Within GGA-PBEsol, monoclinic SrSn$_{3}$(PO$_{4}$)$_{4}$ [P2$_{1}$, no. 4] is found to have a computed E$_{g}$ (direct) of 3.64 eV and a computed band gap with SOC of 3.46 eV.

rhombohedral Cu$_{5}$SeS$_{3}$ [R3m, no. 160] was studied in r²SCAN, where its mean atomic volume equals 16.9 Å3/atom.

trigonal MgAs$_{2}$O$_{6}$ [P$\bar{3}$1m, no. 162] (ion: O, by: vacancy, directions: 1) was studied in a search for hops corrected in HSE06 (with a learned potential, which alone relaxed some or all structures) (remark: here with no correction for the supercell's size), where its O vacancy migration barrier along the lowest-energy path (HSE06) equals 1.24 eV.

hexagonal Ta$_{4}$AuC$_{2}$ [P6$_{3}$/mmc, no. 194] was studied in GGA-PBEsol, where its enthalpy of formation equals -0.56 eV atom⁻¹.

The (001) surface of Pt4CuAl [C2/m] was studied in r²SCAN, where its WF equals 5.75 eV.

Within r²SCAN, tetragonal Rb$_{2}$Au [P4$_{2}$/mnm, no. 136] is found to have a bulk modulus K of 7 GPa.

Within r²SCAN, cubic NbRhSn [F$\bar{4}$3m, no. 216] is found to have a mean atomic volume of 19.5 Å3/atom. Experiment gives NbRhSn (F-43m) a volume of 19.21 Å³/atom (diffraction).

Within r2SCAN+rVV10, the (0001) facet of hexagonal LuGa$_{3}$ [P6$_{3}$/mmc, no. 194] is found to have a γ$_{surf}$ of 1.34 J m⁻².

Within r2SCAN+U+rVV10, monoclinic Ni$_{5}$O$_{6}$ [Cm, no. 8] is found to have a magnetization M of 0.00 μ_B/atom.

Interstitial H in HfTa3C4 [Pm-3m] was studied in r²SCAN, where its binding energy of an extra hydrogen atom to the host lattice equals -1.99 eV, its ΔV on adding one H atom equals 3.1 Å^3 and its ΔM$_{tot}$ of the cell on adding one H atom equals 0.00 μ_B.

tetragonal LiAl$_{2}$VN$_{4}$ [I$\bar{4}$2m, no. 121] was studied in HSE, where its computed energy gap equals 3.60 eV.

cubic Ra$_{2}$InTaO$_{6}$ [Fm$\bar{3}$m, no. 225] was studied in HSE, where its computed E$_{g}$ (direct) equals 5.67 eV.

Within r²SCAN, monoclinic CaScAlSiO$_{6}$ [P2$_{1}$/c, no. 14] is found to have a shear modulus of 66 GPa and an elastic modulus (E) of 168 GPa.

Within r²SCAN, the (103) facet of tetragonal MoAlSi [I4mm, no. 107] is found to have a γ$_{surf}$ of 1.97 J m⁻².

Within r²SCAN, tetragonal BaMgSi$_{4}$O$_{10}$ [P4/ncc, no. 130] is found to have a computed energy gap of 5.03 eV.

tetragonal Ag$_{2}$CdSiS$_{4}$ [I$\bar{4}$, no. 82] was studied in HSE, where its computed E$_{g}$ (direct) equals 2.68 eV and its computed band gap with SOC equals 2.36 eV. Experiment gives Ag2CdSiS4 (Pmn21) a band gap of 2.56 eV (powder, diffuse reflectance).

orthorhombic La$_{2}$OTe$_{2}$ [Ibam, no. 72] was studied in GGA-PBEsol, where its enthalpy of formation equals -2.27 eV atom⁻¹.

Within r²SCAN, the (10$\bar{1}$2) facet of hexagonal Be$_{3}$TaN$_{3}$ [P6$_{3}$/mmc, no. 194] is found to have a WF of 4.22 eV.

Within r²SCAN, tetragonal Y$_{5}$Pd$_{2}$Au [P4/ncc, no. 130] is found to have a bulk modulus K of 66 GPa.

Within r²SCAN, the (0001) facet of trigonal La$_{6}$Rh$_{5}$ [P$\bar{3}$1m, no. 162] is found to have a WF of 2.93 eV.

monoclinic AgCuMg$_{4}$In$_{2}$S$_{8}$ [Pm, no. 6] was studied in derived from HSE06, and from the study of doping limits (r2SCAN, against HSE06's band edges), where its separation of the n-type and p-type Fermi-level pinning energies equals 0.97 eV.

Within r2SCAN+rVV10, Mg6ZnAlSbTe7 [Pmn21] is found to have a crystallographic density D$_{x}$ of 4.05 g/cc, an energy relative to competing phases of 11 meV atom⁻¹ and a cohesive energy of the solid of 3.15 eV atom⁻¹.

Within r²SCAN, Mo17FeSi36 [P4/mmm] is found to have a mean atomic volume of 13.3 Å3/atom.

Within r2SCAN+rVV10, orthorhombic Ba$_{2}$SnTe$_{4}$ [Pbam, no. 55] is found to have an enthalpy of formation of -1.21 eV atom⁻¹.

Within r²SCAN, orthorhombic CaYNi$_{4}$ [Immm, no. 71] is found to have a mean atomic volume of 17.3 Å3/atom.

Ag24BiO4(PO4)7 [I23] was studied in r2SCANh, where its mean atomic volume equals 13.8 Å3/atom.

The (11$\bar{2}$0) facet of rhombohedral Pd$_{3}$Se$_{8}$ [R$\bar{3}$, no. 148] was studied in r²SCAN, where its γ$_{surf}$ equals 0.38 J m⁻².

Within r2SCAN+U+rVV10, the (10$\bar{1}$) facet of monoclinic CrVO$_{5}$ [P2$_{1}$/m, no. 11] is found to have a γ$_{surf}$ of 0.37 J m⁻².

Within r²SCAN, skutterudite nickel triphosphide is found to have a bulk modulus K of 127 GPa.

rhombohedral Ho$_{2}$ScNi$_{2}$ [R$\bar{3}$, no. 148] was studied in r²SCAN, where its crystallographic density D$_{x}$ equals 8.01 g/cc, its energy relative to competing phases equals 14 meV atom⁻¹ and its DOS at E$_{F}$ equals 0.91 per eV per atom.

Within r²SCAN, Li2LaBC2 [I4/mmm] is found to have a magnetization M of 0.00 μ_B/atom.

The $\mathrm{H_{i}}$ defect in monoclinic CuMgBeInTe$_{4}$ [Pc, no. 7] was studied in the study of a defect (r2SCAN+rVV10, against HSE06's band edges), where its defect formation energy for a midgap Fermi level, minimized over the allowed atomic chemical potentials equals 1.52 eV.